DFT-PBE gives Fe2CoPd (space group P4/mmm) (-1% biaxial strain in the (001) plane) a net magnetization of 1.89 μB per atom.

DFT-PBEsol predicts that Hf3TiO8 (space group Cmmm) has a cell volume per atom of 10.2 Å^3/atom.

DFT (LDA) predicts that CaIrO3-type Ga2O3 (remark: doubtful: it includes the strain energy of another functional's geometry) has an E_form of -1.95 eV/atom. Experiment gives Ga2O3 (β, C2/m) a formation enthalpy of -260.3 kcal/mol (298 K).

rigid-ion Morse (force field) predicts that GeSiO4 (space group C2) has a cell volume per atom of 17.6 Å^3/atom.

DFT-PBE predicts that Ir5Rh5Ni2B3 (space group Pmma) has a largest atomic spin magnetic moment of 0.000 Bohr magnetons.

PBE+U predicts that RbBiV2O7 (space group Pmc21) has a net magnetization of 0.00 μB per atom.

HSEsol gives Li2GeTeO6 (space group R3) a theoretical lowest direct band-gap energy E_dir of 3.179 eV. Measurements on it find a band gap of 4.65 eV (powder, diffuse reflectance).

HSEsol gives Ba2OsGaO6 (space group Fm-3m) (remark: not the ground state) a net magnetization of 0.30 μB per atom.